{"formula": "tetragonal Hf2Rh", "sg": "I4/mmm", "xc": "DFT-PBEsol", "theoretical band gap [eV]": 0.00, "expt.": "Hf2Rh (Ti2Ni type, Fd-3m): band gap = 0 eV (a metal, no gap)"}
{"formula": "monoclinic BaSCl", "sg": "C2/m", "xc": "sX-LDA", "theoretical band gap [eV]": 2.83}
{"formula": "monoclinic Cd7S5Se2", "sg": "C2/m", "xc": "DFT-HSE06", "theoretical band gap [eV]": 0.69}
{"formula": "monoclinic Ba4RhP", "sg": "C2/m", "xc": "DFT-HSE06", "theoretical band gap [eV]": 0.00}
{"formula": "orthorhombic scandium phosphate (ScPO4)", "sg": "Cmcm", "xc": "evGW0@r2SCAN", "theoretical band gap [eV]": 7.13, "expt.": "ScPO4 (I41/amd): optical gap = 7.0 eV (single crystal, excitonic)"}
{"formula": "Hf2IrPdSi2", "sg": "P21/c", "xc": "DFT-HSE06", "theoretical band gap [eV]": 0.00}
{"formula": "anti-CdI2-type tantalum hemicarbide", "case": "-4.5% biaxial strain in the (10-10) plane", "xc": "WC", "theoretical band gap [eV]": 0.00, "expt.": "unstrained Ta2C (P-3m1): band gap = 0 eV (a metal, no gap)"}
{"formula": "trigonal Ga4N2PAs", "sg": "P3m1", "case": "P3m1 order with 20% unlike pairs", "xc": "DFT-HSE06", "theoretical band gap [eV]": 0.00}